First-principles data

NaCl; PBE+D3(BJ); average volume per atom 22 Å^3/atom; vs lab value: volume = 22.42 Å³/atom (295 K, diffraction)
wurtzite ZnO [P63mc], +1% uniaxial strain along [0001]; PET-OMAD-S+D3(BJ) (machine-learned potential); average volume per atom 12 Å^3/atom; vs lab value: unstrained ZnO (P63mc): volume = 11.90 Å³/atom (293 K, diffraction)
Ru, at 9 GPa; GFN1-xTB (tight binding); average volume per atom 14 Å^3/atom; vs lab value: Ru (P63/mmc) at ambient pressure: volume = 13.57 Å³/atom (diffraction)
δ-HfN, at 12 GPa; GGA-PBE; average volume per atom 11 Å^3/atom; vs lab value: HfN (Fm-3m) at ambient pressure: volume = 11.53 Å³/atom (diffraction)
rocksalt NbC, -0.75% uniaxial strain along [001]; SevenNet-0 (machine-learned potential); average volume per atom 11 Å^3/atom; vs lab value: unstrained NbC (Fm-3m): volume = 11.16 Å³/atom (diffraction)
ordered In0.25Ga0.25Al0.5N [No. 82]; PET-OMAD-S (machine-learned potential); average volume per atom 12 Å^3/atom
ordered Si0.5Ge0.5 [No. 164], +1.2% uniaxial strain along [0001]; r²SCAN; average volume per atom 22 Å^3/atom
Pd; r²SCAN; average volume per atom 15 Å^3/atom; vs lab value: volume = 14.75 Å³/atom (diffraction)